First-principles data

* tetragonal SrFeCO2 [P4/mmm], uniaxially strained by -0.75% along [001]: CHGNet 0.3.0 (machine-learned potential) volume 12.0 Å³ per atom
* tetragonal Mo5Ge3 (molybdenum germanide) [I4/mcm], biaxial ε∥ = +1.6%, (001) plane: PBE volume 15.6 Å³ per atom
* orthorhombic ordered GaP0.5As0.5 [Pmn2_1]: GFN1-xTB (tight binding) volume 23.2 Å³ per atom
* TaNb2VO10 [Pm]: PET-OMat-S+D3(BJ) (machine-learned potential) volume 13.8 Å³ per atom
* Ba3B2As4 [P212121], at 8 GPa: PET-OMat-S (machine-learned potential) volume 25.9 Å³ per atom
* orthorhombic barium metastannate [Imma], uniaxially strained by -0.8% along [001]: rigid-ion Morse (force field) volume 14.0 Å³ per atom; vs experimental value: unstrained BaSnO3 (Pm-3m): volume 13.87 Å³/atom (diffraction)
* WMo3S3Se5 [P3m1]: PBE+D3(BJ) volume 18.8 Å³ per atom
* rock salt scandium monosulphide: PBEsol volume 17.0 Å³ per atom; vs experimental value: volume 17.23 Å³/atom (diffraction)